orthorhombic Mn3Co4Ni (space group Amm2, No. 38) was studied in MEAM (force field), where its GH equals 63.11 GPa and its Hill Young's modulus EH equals 169.4 GPa.
Within PET-OMat-S (machine-learned potential), RuAsP (space group Pmn21) is found to have a GH of 103.8 GPa, a Hill Young's modulus EH of 256.6 GPa, a Poisson's ratio (Voigt–Reuss–Hill average) of 0.236, a polycrystalline P-wave velocity of 6.461 km/s, a transverse acoustic velocity vT in polycrystalline form of 3.797 km/s and a Debye temperature from elastic constants of 498.2 K.
hexagonal Lu3Sc5S (space group P-62m, No. 189) was studied in PET-OMat-S (machine-learned potential), where its GH equals 28.80 GPa, its Hill Young's modulus EH equals 72.90 GPa, its C11 equals 84.25 GPa, its C12 equals 37.13 GPa, its C13 equals 35.06 GPa and its C33 equals 83.07 GPa.
Within PET-MAD-S 1.6 (machine-learned potential), Ga2AlP2Sb (space group Imm2) is found to have a GH of 40.07 GPa and a Hill Young's modulus EH of 100.3 GPa.
monoclinic Y5LuTa2O14 (space group C2/m, No. 12) was studied in SevenNet-l3i5 (machine-learned potential), where its GH equals 70.49 GPa, its Hill Young's modulus EH equals 181.2 GPa, its Poisson's ratio (Voigt–Reuss–Hill average) equals 0.285, its polycrystalline P-wave velocity equals 5.869 km/s, its transverse acoustic velocity vT in polycrystalline form equals 3.217 km/s and its Debye temperature from elastic constants equals 450.0 K.
Within PET-MAD-S 1.6 (machine-learned potential), CuSe (space group F-43m) is found to have a GH of 16.91 GPa, a Hill Young's modulus EH of 47.42 GPa, a C11 of 96.47 GPa, a C12 of 73.26 GPa, a C44 of 21.75 GPa and a Poisson's ratio (Voigt–Reuss–Hill average) of 0.402.
Within MACE-MPA-0 (machine-learned potential), La2Ru3Fe3Si4 (space group P2/m) is found to have a GH of 57.90 GPa and a Hill Young's modulus EH of 151.4 GPa.
Within LDA, trigonal Ca2BiCl (space group P3m1, No. 156) is found to have a GH of 10.05 GPa, a Hill Young's modulus EH of 27.27 GPa, a C11 of 50.81 GPa, a C12 of 21.59 GPa and a C13 of 22.31 GPa.
Within revPBE+U, tetragonal NaLaTi2O6 (space group P4/mmm, No. 123) (at 12 GPa) is found to have a GH of 103.8 GPa, a Hill Young's modulus EH of 268.7 GPa, a C11 of 387.6 GPa, a C12 of 113.9 GPa and a C13 of 145.4 GPa.
VPd3 (space group Pm-3m) was studied in SevenNet-l3i5 (machine-learned potential) (remark: not the ground state), where its GH equals 66.14 GPa, its Hill Young's modulus EH equals 176.6 GPa, its C11 equals 234.0 GPa, its C12 equals 150.7 GPa, its C44 equals 90.19 GPa and its Poisson's ratio (Voigt–Reuss–Hill average) equals 0.335. When VPd3 (I4/mmm) is measured, the shear modulus is 75.5 GPa (ultrasonic sound velocities at 10 MHz).
Within PET-OMat-S (machine-learned potential), Sn4CSi3 (space group Pmm2) is found to have a GH of 31.61 GPa, a Hill Young's modulus EH of 81.02 GPa, a Poisson's ratio (Voigt–Reuss–Hill average) of 0.282, an empirically estimated Vickers hardness of 4.773 GPa, a polycrystalline P-wave velocity of 4.653 km/s and a transverse acoustic velocity vT in polycrystalline form of 2.565 km/s.
Within MACE-MPA-0 (machine-learned potential), tetragonal HfVS4 (space group P-4m2, No. 115) (remark: doubtful) is found to have a GH of 19.47 GPa, a Hill Young's modulus EH of 54.92 GPa, a Poisson's ratio (Voigt–Reuss–Hill average) of 0.410, a polycrystalline P-wave velocity of 4.863 km/s, a transverse acoustic velocity vT in polycrystalline form of 1.896 km/s and a Debye temperature from elastic constants of 242.9 K.
Within PBEsol, Ga3P2As (space group P3m1) (on the lattice of In3P2As) (remark: doubtful) is found to have a GH of 31.97 GPa, a Hill Young's modulus EH of 63.83 GPa, a C11 of 64.41 GPa, a C12 of 2.09 GPa, a C13 of -3.15 GPa and a C33 of 70.38 GPa.
Within MACE-MPA-0 (machine-learned potential), trigonal Co7GeSi (space group P3m1, No. 156) is found to have a GH of 59.44 GPa, a Hill Young's modulus EH of 163.8 GPa, a C11 of 363.3 GPa, a C12 of 182.6 GPa, a C13 of 129.8 GPa and a C33 of 393.0 GPa.
Within PET-OMat-S (machine-learned potential), rhombohedral TaNb2VN4 (space group R3m, No. 160) is found to have a GH of 80.00 GPa, a Hill Young's modulus EH of 217.3 GPa, a C11 of 344.9 GPa, a C12 of 220.2 GPa, a C13 of 205.3 GPa and a C33 of 345.5 GPa.
tetragonal NbAs (space group I4_1md, No. 109) was studied in LDA, where its GH equals 89.34 GPa, its Hill Young's modulus EH equals 230.8 GPa, its C11 equals 299.5 GPa, its C12 equals 157.6 GPa, its C13 equals 130.3 GPa and its C33 equals 242.9 GPa.
Within PET-MAD-S 1.6 (machine-learned potential), monoclinic Mg10Al3Tl (space group Cm, No. 8) is found to have a GH of 23.88 GPa, a Hill Young's modulus EH of 61.05 GPa, a Poisson's ratio (Voigt–Reuss–Hill average) of 0.278, a polycrystalline P-wave velocity of 5.171 km/s, a transverse acoustic velocity vT in polycrystalline form of 2.866 km/s and a Debye temperature from elastic constants of 341.5 K.
TaAs (space group I41md) was studied in optB88-vdW, where its GH equals 88.73 GPa, its Hill Young's modulus EH equals 226.8 GPa, its C11 equals 276.1 GPa, its C12 equals 145.3 GPa, its C13 equals 117.2 GPa and its C33 equals 231.7 GPa.
GeSn2SiO8 (space group C2/m) was studied in MACE-MPA-0 (machine-learned potential), where its GH equals 115.2 GPa, its Hill Young's modulus EH equals 291.3 GPa, its Poisson's ratio (Voigt–Reuss–Hill average) equals 0.264, its polycrystalline P-wave velocity equals 7.705 km/s, its transverse acoustic velocity vT in polycrystalline form equals 4.360 km/s and its Debye temperature from elastic constants equals 656.3 K.
Within rigid-ion Morse (force field), tetragonal TiSiO4 (space group I-4, No. 82) is found to have a GH of 34.40 GPa, a Hill Young's modulus EH of 93.34 GPa, a C11 of 132.7 GPa, a C12 of 96.48 GPa, a C44 of 52.79 GPa and a Poisson's ratio (Voigt–Reuss–Hill average) of 0.357.
zinc blende Si0.5Ge0.5 (space group F-43m, No. 216) was studied in AM05, where its GH equals 56.85 GPa, its Hill Young's modulus EH equals 137.9 GPa and its ΔE relative to Pmc21 equals 7.65 meV/atom.
cubic SrMgGe (space group F-43m, No. 216) was studied in LDA, where its GH equals 21.86 GPa, its Hill Young's modulus EH equals 55.91 GPa, its C11 equals 92.06 GPa, its C12 equals 17.13 GPa and its C44 equals 15.00 GPa.
Within PET-OMat-S (machine-learned potential), trigonal ordered Mg0.5Zn0.5Se (space group P3m1, No. 156) is found to have a GH of 19.59 GPa, a Hill Young's modulus EH of 51.84 GPa and a ΔE relative to R-3m of -170.5 meV/atom.
tetragonal CsNaNb2O6 (space group P4/mmm, No. 123) was studied in MACE-MPA-0 (machine-learned potential), where its GH equals 94.34 GPa, its Hill Young's modulus EH equals 236.8 GPa, its C11 equals 290.3 GPa, its C12 equals 114.2 GPa, its C13 equals 78.49 GPa and its C33 equals 326.0 GPa.
Within PET-OMAD-S (machine-learned potential), trigonal TiMoCN (space group P3m1, No. 156) is found to have a GH of 155.6 GPa, a Hill Young's modulus EH of 394.6 GPa, a C11 of 485.5 GPa, a C12 of 146.9 GPa, a C13 of 167.8 GPa and a C33 of 639.9 GPa.
CaMg2Sb2 (space group P-3m1) (on the lattice of CaMg2Bi2) was studied in r2SCAN, where its GH equals 26.01 GPa, its Hill Young's modulus EH equals 62.51 GPa, its C11 equals 74.21 GPa, its C12 equals 21.55 GPa and its C13 equals 14.96 GPa.
rhombohedral Mg2BVO6 (space group R3, No. 146) was studied in PET-MAD-S 1.6 (machine-learned potential), where its GH equals 74.94 GPa, its Hill Young's modulus EH equals 189.7 GPa, its C11 equals 299.4 GPa, its C12 equals 91.68 GPa, its C13 equals 49.07 GPa and its C33 equals 249.5 GPa.
Within PET-OMAD-S (machine-learned potential), orthorhombic TaW3Si8 (space group Cmmm, No. 65) is found to have a GH of 157.1 GPa and a Hill Young's modulus EH of 375.3 GPa.
Within GFN1-xTB (tight binding), tetragonal ordered Ge0.75Sn0.25 (space group P-4m2, No. 115) is found to have a GH of 27.78 GPa, a Hill Young's modulus EH of 73.48 GPa, a C11 of 108.3 GPa, a C12 of 44.01 GPa, a C13 of 55.70 GPa and a C33 of 94.20 GPa.
Within MACE-MPA-0 (machine-learned potential), tetragonal NdYAu2Bi4 (space group P4mm, No. 99) is found to have a GH of 17.90 GPa, a Hill Young's modulus EH of 48.58 GPa, a C11 of 73.92 GPa, a C12 of 36.87 GPa, a C13 of 51.61 GPa and a C33 of 96.05 GPa.
Pd (space group Fm-3m) was studied in GFN1-xTB (tight binding), where its GH equals 12.65 GPa, its Hill Young's modulus EH equals 36.91 GPa, its C11 equals 154.9 GPa, its C12 equals 147.1 GPa, its C44 equals 26.29 GPa and its Poisson's ratio (Voigt–Reuss–Hill average) equals 0.459. In the lab, it shows a shear modulus of 44 GPa (ultrasonic pulse-echo overlap), a Young's modulus of 117 GPa (99.5% purity), a C11 of 227 GPa (single crystal), a C12 of 177.1 GPa (single crystal, 293 K, ultrasonic), a C44 of 71.73 GPa (single crystal, 300 K) and a Poisson's ratio of 0.39 (fcc).
tetragonal ScYN2 (space group P4/mmm, No. 123) was studied in PBE, where its GH equals 132.9 GPa, its Hill Young's modulus EH equals 318.4 GPa, its C11 equals 353.9 GPa, its C12 equals 79.96 GPa, its C13 equals 91.40 GPa and its C33 equals 348.3 GPa.